First-principles data

paraelectric SbSI (Pnma) was studied in HSE06+D3, where its atomic volume equals 27.8 A^3/atom. In the lab, it shows a volume of 29.73 Å³/atom (diffraction).

LaB4 (#127) was studied in revPBE+D3, where its atomic volume equals 10.8 A^3/atom. As measured, LaB4 (P4/mbm) has a volume of 11.21 Å³/atom (diffraction).

orthorhombic Ni4B3 was studied in B3LYP, where its atomic volume equals 8.5 A^3/atom. Experiment gives it a volume of 8.36 Å³/atom (diffraction).

Fe4O5 (Cmcm) was studied in optB86b-vdW, where its atomic volume equals 9.7 A^3/atom. In experiments on Fe4O5 (Cmcm), the volume is 9.94 Å³/atom (diffraction).

Within optB86b-vdW, rock-salt RbH is found to have an atomic volume of 26.3 A^3/atom. Experimentally, it has a volume of 27.50 Å³/atom (diffraction).

C15 ZrMo2 (Fd-3m) was studied in r²SCAN, where its atomic volume equals 18.2 A^3/atom. Experimentally, it has a volume of 18.36 Å³/atom (diffraction).

monoclinic HfO2 (#14) was studied in HSE06, where its atomic volume equals 11.5 A^3/atom. Experimentally, HfO2 (P21/c) has a volume of 11.53 Å³/atom (diffraction).

As2O5 (#19) was studied in r²SCAN, where its atomic volume equals 12.2 A^3/atom. As measured, it has a volume of 12.07 Å³/atom (diffraction).

Within r2SCAN+D4, FeAl2O4 (Fd-3m) is found to have an atomic volume of 9.5 A^3/atom. Measurements on it find a volume of 9.69 Å³/atom (diffraction).

Sm2O3 (#12) was studied in revPBE+D3, where its atomic volume equals 15.0 A^3/atom. Experimentally, it has a volume of 14.97 Å³/atom (diffraction).

Within MS2, AgIO3 (Pca21) is found to have an atomic volume of 15.4 A^3/atom. As measured, it has a volume of 15.94 Å³/atom (diffraction).

Ca2N (#166) was studied in PBE+D3, where its atomic volume equals 22.9 A^3/atom. As measured, it has a volume of 24.02 Å³/atom (298 K, diffraction).

Zr3Al (#221) was studied in r2SCANh, where its atomic volume equals 20.9 A^3/atom. In the lab, it shows a volume of 21.18 Å³/atom (diffraction).

Within HSEsol, B2 IrAl (Pm-3m) is found to have an atomic volume of 13.1 A^3/atom.

Ce7Ni3 (#186) was studied in LDA (remark: it relaxed far from the starting structure), where its atomic volume equals 21.1 A^3/atom.

Within HSE06, Magnéli phase V5O9 is found to have an atomic volume of 10.1 A^3/atom. When it is measured, the volume is 10.00 Å³/atom (diffraction).

Within AM05, AsI3 (#148) (remark: it relaxed far from the starting structure) is found to have an atomic volume of 66.0 A^3/atom. When AsI3 (R-3) is measured, the volume is 40.19 Å³/atom (diffraction).

Within revPBE, K4Ge(P2S6)2 (#15) (remark: it relaxed far from the starting structure) is found to have an atomic volume of 34.5 A^3/atom. In experiments on it, the volume is 25.91 Å³/atom (293 K, diffraction).

half-Heusler TiPtSn (#216) was studied in revPBE, where its atomic volume equals 20.4 A^3/atom. Measurements on it find a volume of 19.48 Å³/atom (diffraction).

Within vdW-DF-cx, cubic Laves phase HfCo2 is found to have an atomic volume of 13.0 A^3/atom. In experiments on it, the volume is 13.68 Å³/atom (diffraction).

RhSb3 (Im-3) was studied in r2SCANh, where its atomic volume equals 24.9 A^3/atom. Experimentally, it has a volume of 24.59 Å³/atom (diffraction).

Within BEEF-vdW, KV4O10 (#63) is found to have an atomic volume of 14.4 A^3/atom. When it is measured, the volume is 13.26 Å³/atom (diffraction).

Within r²SCAN, zircon-type LuVO4 is found to have an atomic volume of 12.8 A^3/atom. When it is measured, the volume is 12.80 Å³/atom (298 K, diffraction).

Within r2SCAN, at 300 K with vibrations, PbF2 (Fm-3m) is found to have an atomic volume of 17.8 A^3/atom. When it is measured, the volume is 17.46 Å³/atom (diffraction).